First-principles data

According to GGA-PBE, orthorhombic Au3Cu3Sb2 (Pmm2) has a mean atomic volume of 18.5 Å3/atom.
In experiments on Ni6BSi2 (P-62m), the volume is 10.38 Å³/atom (diffraction). At the GGA-PBEsol level, Ni6BSi2 (P-62m) shows a mean atomic volume of 10.0 Å3/atom.
According to GGA-PBE, monoclinic Ga5AlAs6 (Cm) (+1% biaxial strain in (001), no Poisson relaxation) has a ΔE vs. the undeformed cell of 2.154 meV per atom and a mean in-plane stress σ∥ (positive = tensile) of 1.440 GPa.
At the PET-MAD-S 1.6 (machine-learned potential) level, Ge2SiC (Pmm2) (+2% uniaxial strain along [010]) (remark: doubtful: it relaxed to a cell whose proportions differ from the given one's by over 8%) shows a lowest ω_opt(Γ) (< 0 if imaginary) of 144.8 cm^-1.
When TaC (Fm-3m) is measured, the volume is 11.04 Å³/atom (diffraction). According to GGA-PBEsol, rock-salt TaC has a mean atomic volume of 11.0 Å3/atom.
Experiment gives BaS (Fm-3m) a density of 4.25 g/cm³. According to GGA-PBE, BaS (P63/mmc) (started as wurtzite) has a crystallographic density Dx of 3.488 g/cm3, an avg. NN distance rNN of 3.114 Å, a unit-cell parameter a of 5.394 Å, a lattice constant c of 6.401 Å and a minimum nearest-neighbour distance for Ba of 3.114 Å.
According to r²SCAN, anatase HfO2 (I41/amd) (biaxial ε∥ = -1%, (001) plane) (remark: doubtful) has a hole conductivity effective mass (directional harmonic mean) of 1.157 m_e.
At the SevenNet-l3i5 (machine-learned potential) level, trigonal Pb3HfZr2O9 (P3m1) shows a C44 of 36.66 GPa, a Poisson's ratio (Voigt–Reuss–Hill average) of 0.314, a longitudinal acoustic velocity (polycrystalline average) of 4.693 km s⁻¹, a polycrystalline transverse sound velocity of 2.445 km s⁻¹ and a Debye temperature ΘD from the average sound velocity of 329.7 K.
At the LDA level, Ta2VCN2 (Amm2) shows a crystallographic density Dx of 11.72 g/cm3, an avg. NN distance rNN of 1.982 Å, a unit-cell parameter a of 2.860 Å, a b-axis length of 8.906 Å, a lattice constant c of 5.037 Å and a mean distance d_avg of the 3 nearest atoms from the V site of 1.905 Å.
According to GGA-PBE, orthorhombic Ba2ZrTiO6 (Pmm2) (P = 3 GPa) has a mean atomic volume of 14.0 Å3/atom.
According to r²SCAN, Ga8SnGeO16 (P-1) (-3% biaxial strain in the (010) plane, other dimensions held) has a mean in-plane stress σ∥ (positive = tensile) of -15.32 GPa.
At the GGA-PBEsol level, an isolated sheet of WMoSeS2Te (+1.6% uniaxial strain along the shortest lattice vector, other dimensions fixed) (remark: doubtful) shows a VBM depth below vacuum of 5.89 eV.
According to LDA, MgI2 (R-3m) (+3% biaxial strain in the (0001) plane) has a calculated electronic band gap of 2.78 eV.
According to GGA-PBE, rhombohedral PdAg4Cd2In (R-3m) (P = 1.5 GPa) has a mean atomic volume of 18.6 Å3/atom.
Experimentally, Al0.5In0.5N (alloy, wurtzite, P63mc) has an optical gap of 2.56 eV (film, sputtered on sapphire, degenerate n-type 10^20-10^21 cm-3, Burstein-Moss shifted). According to LDA, trigonal InAlN2 (P3m1) has a calculated electronic band gap of 0.89 eV.
According to MACE-MPA-0 (machine-learned potential), tetragonal rutile SnO2 (uniaxial [100] strain of +2%) has a ΔE vs. the undeformed cell of 1.910 meV per atom and a tension-positive uniaxial stress of 2.471 GPa.